Calculated properties

fcc Rn by r²SCAN+D3(BJ) → calculated band gap E_g 5.5 eV
Rb2Te5 (C2/m) by DFT-PBEsol → calculated band gap E_g 0.0 eV
CuTi4Al5 (P4/mmm), +1.5% shear strain between [001] and [110] by DFT-HSE06 → calculated band gap E_g 0.0 eV
C24H18NPS (P-1) by rVV10 → calculated band gap E_g 2.7 eV
Ba2BiCl (R-3m) by DFT-HSE06 → calculated band gap E_g 1.4 eV
BaZrN2 (P4/nmm), -1.5% uniaxial strain along [001] by DSH → calculated band gap E_g 2.3 eV [experimental value: unstrained BaZrN2 (P4/nmm): band gap = 1.97 eV (polycrystal, optical absorption edge)]
C4N5Te3 (P-1), at 4.5 GPa by HSE06+D3(BJ) → calculated band gap E_g 0.0 eV
Y2C3N6 (R-3c), +3.6% biaxial strain in the (0001) plane by DFT-HSE06 → calculated band gap E_g 5.2 eV
HgTe (F-43m), -2% biaxial strain in the (110) plane by B1WC (remark: doubtful: the k-mesh, or the interpolation on it, may be too coarse) → calculated band gap E_g 0.3 eV [experimental value: unstrained HgTe (F-43m): band gap = 0.0 eV (300 K)]
CsNa2Sb (Fm-3m) by DFT-r2SCAN → calculated band gap E_g 1.1 eV
RbCrSe2O8 (P-3) by DFT-HSE06 → calculated band gap E_g 4.8 eV
SrCF (C2/m), -4.5% biaxial strain in the (001) plane by HSEsol → calculated band gap E_g 5.1 eV